{"compound": "WMo3Te8", "space_group": "P-6m2", "system": "+2.4% biaxial strain in the (0001) plane", "method": "rev-vdW-DF2", "strain normal to the (0001) plane [%]": -1.242}
{"compound": "intermetallic Au5Cu3Sn8", "space_group": "C2/m", "system": "+1.5% biaxial strain in the (001) plane", "method": "r2SCAN meta-GGA", "lattice constant a [Å]": 13.21, "lattice constant b [Å]": 4.357, "lattice constant c [Å]": 12.87, "density [g/cm³]": 10.23, "mean distance to the nearest neighbour [Å]": 2.702, "shortest distance from Cu to its first shell of neighbours [Å]": 2.629}
{"compound": "Pt4PdNi3Si8", "space_group": "Pm", "system": "-1.6% biaxial strain in the (001) plane", "method": "DFT-LDA", "volume [Å³/atom]": 13}
{"compound": "Ga3AlSbAs3", "space_group": "Pm", "method": "SevenNet-0 (machine-learned potential)", "volume [Å³/atom]": 25}
{"compound": "NbMoN2", "space_group": "P-3m1", "method": "DFT (PBEsol)", "density of states within about 0.2 eV of the Fermi level [states/eV per atom]": 0.397}
{"compound": "bcc Fe", "system": "-1% biaxial strain in the (001) plane", "method": "DFT (PBE)", "calculated band gap [eV]": 0.0, "experiment": "unstrained Fe (Im-3m): band gap = 0 eV (a metal, no gap)"}
{"compound": "HfSnS4", "space_group": "P-3m1", "system": "+1% uniaxial strain along [11-20]", "method": "HSE06@PBE", "calculated band gap [eV]": 1.8}
{"compound": "AuCu3-type ThSn3", "space_group": "Pm-3m", "method": "DFT (PBEsol)", "volume [Å³/atom]": 26, "experiment": "volume = 26.31 Å³/atom (diffraction)"}
{"compound": "Mn3GaN (manganese gallium nitride)", "space_group": "P4/mmm", "system": "+3% biaxial strain in the (001) plane", "method": "DFT (PBE)", "remark": "not the ground state; doubtful: the cells may be in different spin or electronic states, so their differences needn't come from the stated change", "density of states within about 0.4 eV of the Fermi level [states/eV per atom]": 0.901, "largest spin moment on one atom [μB]": 2.154, "experiment": "unstrained Mn3GaN (cubic, Pm-3m): ordered moment = 2.34 μB (for Mn, 4.2 K)"}
{"compound": "GeSiN2O", "space_group": "Cc", "system": "+3% biaxial strain in the (010) plane, other dimensions held", "method": "HSE06@PBE", "calculated smallest direct gap [eV]": 4.771}
{"compound": "BiSbSeTe2", "system": "free-standing 2D crystal, +4.5% uniaxial strain in its plane, at right angles to a shortest lattice vector, other dimensions held", "method": "PW91", "hole mass (harmonic mean over directions) [m_e]": 0.505}
{"compound": "TiSiC2", "space_group": "P63mc", "system": "at 12 GPa", "method": "DFT (PBE)", "lowest optical phonon at the zone centre (negative if imaginary) [cm⁻¹]": 98.41}
{"compound": "Ga3V3P8", "space_group": "P-6", "method": "DFT (PBEsol)", "density [g/cm³]": 3.687, "mean distance to the nearest neighbour [Å]": 2.300, "lattice constant a [Å]": 9.419, "lattice constant c [Å]": 3.574, "mean distance from the P site to its 3 nearest neighbours [Å]": 2.331}
{"compound": "Ni8GeSi7", "space_group": "Pm", "system": "+3.6% uniaxial strain along [001], other dimensions held", "method": "DFT (PBE)", "mean distance to the nearest neighbour [Å]": 2.315, "shortest distance from Ge to its first shell of neighbours [Å]": 2.373, "longest distance from Ge to its first shell of neighbours [Å]": 2.748}
{"compound": "Sb2STe2", "system": "free-standing 2D crystal, -1.2% biaxial strain in its plane", "method": "PBE0@PBE", "electron affinity [eV]": 3.7}
{"compound": "MnFe2Si", "space_group": "Fm-3m", "system": "-1% uniaxial strain along [111]", "method": "DFT (PBEsol)", "density of states within about 0.2 eV of the Fermi level [states/eV per atom]": 0.992, "mean Fermi velocity [10⁵ m/s]": 1.342, "spin polarisation near the Fermi level [%]": 98.07, "largest spin moment on one atom [μB]": 2.383, "energy relative to the unstrained cell [meV/atom]": 1.528, "uniaxial stress, positive in tension [GPa]": -4.759}